Calculated properties

- SrLa3Zn2 in P4/mmm: PET-OMAD-S (machine-learned potential) formation enthalpy -0.22 eV per atom
- Ca2NH in P-3m1: RPA@r2SCAN formation enthalpy -0.73 eV per atom
- CoC2N2S2 in P-1: vdW-DF-C09 highest spin moment of any atom 0.931 μB; vs experiment: CoC2N2S2 (C2/m): ordered moment 3.02 μB (for Co, at 1.5 K, by neutron diffraction, on a powder)
- cubic CaHfF6: DFT (PBEsol) (remark: without LO-TO splitting) highest Γ-point phonon frequency 633 cm⁻¹
- MgVO2 in C2/m, +1% uniaxial strain along [100]: hybrid DFT (HSE06) length of lattice vector a 5.150 Å, unit-cell parameter b 3.019 Å, c lattice constant 5.261 Å, mass density 4.614 g/cc, ⟨d_NN⟩ 2.102 Å, d_min(Mg–first shell) 2.082 Å
- Ti2TaW5 in C2/m: RPA@r2SCAN (remark: doubtful: it includes the strain energy of another functional's geometry) formation enthalpy -0.01 eV per atom
- Rb2LiIrBr6 in P-3m1: DFT (r2SCAN) calculated direct band gap 2.020 eV
- Au2MnGeSe4 in I-42m: DFT (LDA) net magnetic moment μ 0.59 μB/atom